Computed values

CaAl2Sb2O7 (R32) was studied in HSE, where its formation enthalpy equals -2.37 eV per atom.
Within r²SCAN, ScGaO3 (scandium gallium oxide) (R3c) is found to have a formation enthalpy of -2.92 eV per atom.
Within r2SCAN+rVV10, ε-AuSn2 is found to have a formation enthalpy of -0.11 eV per atom. When it is measured, the formation enthalpy is -10.14 kcal/mol (298.15 K).
Within r²SCAN, HfZrSb (hafnium zirconium antimonide) (Cmce) (without spin polarization) is found to have a formation enthalpy of -0.66 eV per atom.
Within r2SCAN+rVV10, Nb2CS MAX phase is found to have a formation enthalpy of -0.97 eV per atom.
ordered CdSn0.5Ge0.5P2 (I-4) was studied in r²SCAN, where its formation enthalpy equals -0.17 eV per atom.
Within r²SCAN, Ti4TaGe3 (titanium tantalum germanide) (P-31m) is found to have a formation enthalpy of -0.68 eV per atom.
ordered Hf0.5Ti0.5B2 (P6/mmm) was studied in r²SCAN, where its formation enthalpy equals -1.09 eV per atom.
the Fe-Co-Ni compound FeCoNi3 (Cmcm) was studied in r²SCAN, where its formation enthalpy equals -0.08 eV per atom.
Within r2SCAN+rVV10, YBe3As3 (yttrium beryllium arsenide) (R-3) is found to have a formation enthalpy of -0.66 eV per atom.
the Hf-Ni-Hg compound Hf2Ni2Hg (Cmmm) was studied in r²SCAN, where its formation enthalpy equals -0.42 eV per atom.
1T-CrTe2 was studied in r2SCAN+rVV10, where its formation enthalpy equals -0.36 eV per atom.
Within r2SCAN+rVV10, Hf4BN3 (Pm-3m) is found to have a formation enthalpy of -1.74 eV per atom.
Sc2Ti4O9 (scandium titanium oxide) (P-3c1) was studied in r²SCAN, where its formation enthalpy equals -3.34 eV per atom.
Within HSE, VO2 (vanadium oxide) (C2) is found to have a formation enthalpy of -2.60 eV per atom. As measured, VO2 (P21/c) has a formation enthalpy of -713.8 kJ/mol, or -2.466 eV/atom (298 K, Kubaschewski thermochemical tables).
In8Ga7Al16RuO48 (C2) was studied in r²SCAN, where its formation enthalpy equals -2.48 eV per atom.
Sb2SiTe4 (R-3m) was studied in HSE06+D3, where its formation enthalpy equals -0.03 eV per atom.
Within r2SCAN+rVV10, Cd2Ge2As3N (C2) is found to have a formation enthalpy of -0.05 eV per atom.
Within r2SCANh, Ge7MoTe16 (C2) is found to have a formation enthalpy of -0.02 eV per atom.
In15BTe8S16 (Cm) was studied in HSEsol, where its formation enthalpy equals -0.55 eV per atom.
Hf2NbC3 (hafnium niobium carbide) (Pnma) was studied in r²SCAN, where its formation enthalpy equals -0.95 eV per atom.
Within r²SCAN, the Ag-Zn-Ga compound Ag6ZnGa (P4/mmm) is found to have a formation enthalpy of 0.01 eV per atom.
6H-perovskite Ba3ScIr2O9 was studied in r²SCAN, where its formation enthalpy equals -2.38 eV per atom.
Within r²SCAN, TlCu4Te3 (thallium copper telluride) (Pmmm) (without spin polarization) is found to have a formation enthalpy of -0.07 eV per atom.
Within r²SCAN, CaMg2Sb2 (calcium magnesium antimonide) (P-3m1) is found to have a formation enthalpy of -0.89 eV per atom.
Within r²SCAN, ReFe15P64 (rhenium iron phosphide) (C2) is found to have a formation enthalpy of -0.31 eV per atom.
SrNi7C32O32 (R3) (without spin polarization) was studied in r2SCAN+rVV10, where its formation enthalpy equals -0.62 eV per atom.
Within r²SCAN, zinc-blende AlP (F-43m) is found to have a formation enthalpy of -0.76 eV per atom. In experiments on it, the formation enthalpy is -39.3 kcal/mol, or -0.852 eV/atom (298 K).
Within r2SCAN+rVV10, the K-Ag-Sn compound KAgSn3 (I4mm) is found to have a formation enthalpy of -0.17 eV per atom.
the U-Pt-Al compound UPtAl (P-62m) was studied in r²SCAN, where its formation enthalpy equals -0.88 eV per atom.
Sc5Se8 (C2/m) was studied in r2SCAN+rVV10, where its formation enthalpy equals -1.82 eV per atom.
the Ba-Zn-Ga compound Ba6Zn2Ga (Fmmm) was studied in r2SCAN+rVV10, where its formation enthalpy equals -0.21 eV per atom.